Calculated properties

When PtHfS2Se2 in Imm2, no. 44 is calculated with PBE, the calculated direct band gap is 0.534 eV.
When a neutral Ag-site vacancy in Cs2RbAgF6 (cesium rubidium silver fluoride) in Fm-3m, no. 225 (40 atoms/cell) is calculated with PBE (remark: doubtful: the average over energy may be far from the value at the Fermi level itself, and can even change the other way), the DOS within ~0.4 eV of EF is 0.746 states/eV per atom.
We ran r2SCAN on Te2GeO6 in P21/c, no. 14 (remark: doubtful: it includes the strain energy of another functional's geometry) and found that its ΔEf is -1.32 eV atom⁻¹.
When substitutional vanadium (11-fold site) in omega-titanium (sublattice concentration 1/36) is calculated with LDA, the unit-cell parameter a is 4.448 Å, the lattice constant c is 2.759 Å, the mean dopant–neighbour distance over the 11 closest atoms is 2.767 Å and the lattice volume change on a per-atom basis is -0.552 %.
When a (100) slab of CoNiSi4 (cobalt nickel silicide) in C2/m, no. 12 (6.2 Å slab) is calculated with PBEsol, the E_vac − EF is 5.06 eV.
We ran PBEsol on a neutral Nb vacancy (site 1 of 2) in monoclinic NbTe2 in C2/m (27-atom cell) and found that its DOS within ~0.4 eV of EF is 0.518 states/eV per atom.
We ran PET-OMAD-S (machine-learned potential) on Ga3InN3As in Cm, no. 8 and found that its Voigt–Reuss–Hill shear modulus is 42.20 GPa, its Hill Young's modulus EH is 109.2 GPa, its highest phonon frequency at q = 0 for the cell used in the calculation is 707.8 1/cm, its Poisson's ratio (Hill) is 0.294, its longitudinal sound speed in the polycrystalline material is 5.063 km s⁻¹ and its polycrystalline shear wave velocity is 2.737 km s⁻¹.
When MnFe2Co2 in Imm2 is calculated with PBEsol (remark: doubtful), the unit-cell parameter a is 2.430 Å, the unit-cell parameter b is 3.452 Å, the lattice constant c is 12.20 Å, the volumetric mass density is 9.230 g/cm3, the mean nearest-neighbour distance is 2.423 Å and the minimum atomic pair distance r_min is 2.414 Å.
Experimentally, bulk CuInSe2 (chalcopyrite, I-42d) has a band gap of 1.02 eV (300 K). We ran PBE+D3(BJ) on the (11-20) surface of CuInSe2 in P3m1 (6.1 Å film) and found that its calculated direct band gap is 0.817 eV.
We ran PBE+D3(BJ) on a nanosheet of WSeTe in R3m, no. 160 (thickness of 3 layers) (remark: doubtful) and found that its electron affinity χ is 3.14 eV.
When the (110) surface of beta-LiPb in Pm-3m (12.4 Å film) is calculated with MACE-MPA-0 (machine-learned potential), the surface formation energy is 0.42 J/m^2.
We ran PBEsol on a neutral O-site vacancy (next to 1 Cu, 1 Ga and 2 In) in Cu2InGaO4 (copper indium gallium oxide) in P2/m, no. 10 (32 atoms/cell) and found that its average outward displacement of the defect's nearest neighbors is -0.150 Å and its greatest distance moved by any host atom is 0.459 Å.
When a (010) slab of CdZn2O3 (cadmium zinc oxide) in Imm2, no. 44 (15.3 Å slab) is calculated with SevenNet-0 (machine-learned potential), the surface formation energy is 0.81 J/m^2.
As measured, SiO2 (Cc) has a volume of 14.74 Å³/atom (diffraction). When silicon(IV) oxide in Cc, no. 9 is calculated with MACE-MPA-0 (machine-learned potential), the volume is 15.8 Å³ per atom.
We ran PBE on Ta3CP2 in R32, no. 155 and found that its volume is 14.6 Å³ per atom.
When a (110) slab of zircon lutetium vanadate (10.0 Å slab) is calculated with r2SCAN, the electron affinity χ is 4.87 eV.
We ran PBE on a Hg atom occupying an In lattice site in InH2F in P4/mmm, no. 123 (sublattice concentration 1/8) and found that its unit-cell parameter a is 3.769 Å, its lattice constant c is 4.394 Å, its mean dopant–neighbour distance over the 4 closest atoms is 1.808 Å and its lattice volume change on a per-atom basis is 0.059 %.
When the Li-Ag-In compound Li2AgIn2 in R3m, no. 160 is calculated with PBE, the ΔEf is -0.25 eV atom⁻¹.
When Ge substituting for Al in CdInAlO4 in R3m (1 in 4) is calculated with PBE, the substitution energy is 3.99 eV.
We ran PBE on Ga substituting for Si (site 2 of 2) in WSiC2 in P3m1 (1 in 8) and found that its substitution energy is 1.47 eV.
When NiAs-type NiBi is calculated with PBEsol, the DOS within ~0.4 eV of EF is 0.626 states/eV per atom.
We ran PBE on Ga5AlAs4Sb2 in P1, no. 1 (remark: doubtful: the gap is so narrow that the bands may be crossed or inverted) and found that its calculated band gap is 0.04 eV.
We ran PBEsol on a (11-20) slab of Ga2AlAs3 (gallium aluminum arsenide) in P3m1, no. 156 (4.0 Å slab) and found that its electron affinity χ is 3.75 eV.
We ran PBEsol on a (110) slab of Na2CdSi (sodium cadmium silicide) in F-43m, no. 216 (7.4 Å slab) (remark: doubtful: it includes the strain energy of another functional's geometry) and found that its surface formation energy is 0.48 J/m^2.